DFT results

compound, space group, case, functional, result, lab value
AlInZr2, P4/mmm, -, PET-MAD-S 1.6 (machine-learned potential), E_form -0.5 eV/atom, -
GeO8Sn3, P-4m2, -, hybrid DFT (HSE06), calculated min. direct gap 3.487 eV, -
AgTi, P-6m2, -, WC, average DOS within approximately ±0.2 eV of the Fermi level 0.776 states/eV per atom, -
Br4GaHg, P-1, under 3 GPa pressure, HSE06+D3(BJ), average volume per atom 26 Å³ per atom, -
Ba6SSe3Te2, C2/m, -, MACE-MPA-0 (machine-learned potential), polycrystalline shear modulus in the Voigt-Reuss-Hill approximation 21.50 GPa; modulus of elasticity (Hill average) 53.74 GPa; highest zone-center phonon frequency of the computed cell 166.8 1/cm; ΔE_mix vs. P4/mmm Ba2SeTe and P4/mmm Ba2SeS -1.007 meV atom⁻¹; Hill-averaged Poisson ratio 0.250; polycrystalline longitudinal elastic wave velocity v_l 3.665 km/s, -
AlAs4GaIn2, Cm, -, MVS, calculated band-gap energy 1.6 eV, -
Nb2PdSi2, Immm, under uniaxial strain of +1.5% in the [100] direction, DFT (PBEsol), lowest optical phonon frequency at Γ (imaginary shown as negative) 116.3 1/cm, -
BaIrLa, P3m1, -, hybrid DFT (HSE06), elastic constant C13 9.88 GPa; elastic constant C33 21.75 GPa; elastic constant C44 4.11 GPa; Hill-averaged Poisson ratio 0.315; polycrystalline longitudinal elastic wave velocity v_l 2.221 km/s; isotropic aggregate V_S 1.155 km/s, -
BrIPb, R-3m, under 1 GPa pressure, rVV10, lowest optical phonon frequency at Γ (imaginary shown as negative) 23.34 1/cm, -
hexagonal CoGeMn, P6_3/mmc, under uniaxial strain of -3% in the [11-20] direction, DFT (r2SCAN), cell length c 5.352 angstrom; mass density 8.198 g/cm³; mean NN distance 2.431 angstrom; shortest Co nearest-neighbour distance 2.318 angstrom; distance from Co to its farthest first-shell neighbor 2.738 angstrom; average transverse strain 1.026 %, "unstrained CoGeMn (P63/mmc): a = 4.067, c = 5.284 Å (neutron diffraction)"
BiCdInTe, R3m, -, DFT (LDA), average volume per atom 35 Å³ per atom, -
CdAl4As4S, R3m, -, DFT (r2SCAN), elastic constant C13 38.91 GPa; elastic constant C33 145.2 GPa; elastic constant C44 32.16 GPa; Hill-averaged Poisson ratio 0.277; polycrystalline longitudinal elastic wave velocity v_l 5.597 km/s; isotropic aggregate V_S 3.110 km/s, -